Computed values

[HSE06@PBE] monoclinic NbTaO5 [Pm], at 6 GPa: calculated band gap = 3.90 eV
[HSE06@PBE] rhombohedral Li2GeTeO6 [R3], -1% biaxial strain in the (11-20) plane: calculated band gap = 3.27 eV; vs measured: unstrained Li2GeTeO6 (R3): band gap 4.65 eV (powder, diffuse reflectance)
[HSE06@PBE] HfZrGe2O8 [I-4]: calculated band gap = 5.89 eV
[PBEsol] orthorhombic ordered Sc0.25In0.25Al0.25Ga0.25N [Imma], -1.6% biaxial strain in the (010) plane: calculated band gap = 1.94 eV
[vdW-DF-cx] monoclinic Al3ScO6 [Cm], +1.2% biaxial strain in the (100) plane: calculated band gap = 4.09 eV
[r2SCAN] cubic SrTiO3 [Pm-3m], +1% biaxial strain in the (001) plane, other dimensions held: calculated band gap = 2.27 eV; vs measured: unstrained SrTiO3 (Pm-3m): band gap 3.2 eV (powder, photoelectrochemical photocurrent spectrum)
[PBE0@PBE] YLuAl2O6 [P-3m1], -2% biaxial strain in the (10-10) plane: calculated band gap = 6.30 eV
[PBEsol0] zinc-blende SiC, -1.5% biaxial strain in the (110) plane: calculated band gap = 2.75 eV; vs measured: unstrained SiC (3C, F-43m): band gap 2.4 eV (300 K)
[HSE06@PBE] rhombohedral Li2Na2OSe [R3m]: calculated band gap = 2.59 eV
[PBEsol] tetragonal TiSnPb2O6 [P4mm]: calculated band gap = 1.66 eV
[PBE] KLaZr2O6 [Pmma], +1.5% biaxial strain in the (001) plane, other dimensions held: calculated band gap = 3.29 eV
[PBE0@PBE] Ga4SeS3 [P3m1], -2.4% biaxial strain in the (0001) plane: calculated band gap = 2.98 eV